Computed values

r2SCAN+rVV10 predicts that orthorhombic dicalcium stannide has a mean atomic volume of 31 Å³ per atom.

r2SCAN+rVV10 predicts that monoclinic CaY2HfSe6 (space group C2/m) has a mean atomic volume of 27 Å³ per atom.

HSEsol predicts that corundum-type Ti2O3 (space group R-3c) has a mean atomic volume of 10 Å³ per atom. In the lab, Ti2O3 (R-3c) shows a volume of 10.53 Å³/atom (diffraction).

r2SCAN+rVV10 gives trigonal YBi3O9 (space group P-31m) a mean atomic volume of 15 Å³ per atom.

r2SCAN+rVV10 predicts that Cs5Ca2As2 (space group I4/mmm) has a mean atomic volume of 56 Å³ per atom.

r2SCAN+rVV10 gives triclinic (COS)2(CO2)9 (space group P-1) a mean atomic volume of 15 Å³ per atom.

r2SCAN+rVV10 gives LiRhZnGe (space group F-43m) a mean atomic volume of 13 Å³ per atom.

r²SCAN predicts that tetragonal Fe2OsAlGe2 (space group I4mm) has a mean atomic volume of 14 Å³ per atom.

r2SCAN+rVV10 predicts that macedonite (lead titanate) has a mean atomic volume of 13 Å³ per atom. Measurements on it find a volume of 12.67 Å³/atom (158 K, diffraction).

r²SCAN predicts that monoclinic WCrAs4 (space group C2/m) has a mean atomic volume of 17 Å³ per atom.

r²SCAN gives tetragonal W17InAs2 (space group P4/nmm) a mean atomic volume of 17 Å³ per atom.

r2SCAN+U gives trigonal CsTl(SO4)2 (space group P-3) (spin-restricted) a mean atomic volume of 16 Å³ per atom.